Calculated properties

Experimentally, CuSe2 (Pa-3) has a = 6.123 Å. PBEsol predicts that krutaite (CuSe2) has an a-axis lattice constant of 6.038 Å, a D_calc of 6.684 g/cm3, an avg. NN distance rNN of 2.415 Å and a shortest interatomic contact of 2.359 Å.
PBE predicts that tetragonal Sc3AlN4 [I4/mmm] has an a-axis lattice constant of 4.448 Å and a unit-cell parameter c of 8.766 Å.
PBE+D3(BJ) gives bromine incorporated on the sulfur sublattice (next to 3 Zr) in hexagonal ZrMoS4 [P-6m2] (site fraction 1/16) an a-axis lattice constant of 3.335 Å, a unit-cell parameter c of 12.20 Å, a mean dopant–neighbour distance over the 3 closest atoms of 2.741 Å and a relative change in mean atomic volume of 1.315 %.
PBEsol gives a thin (001)-oriented layer of Au2Al (approximately 9 Å thick) an a-axis lattice constant of 3.323 Å, an avg. NN distance rNN of 2.714 Å and a z_max − z_min of the atomic positions of 7.160 Å.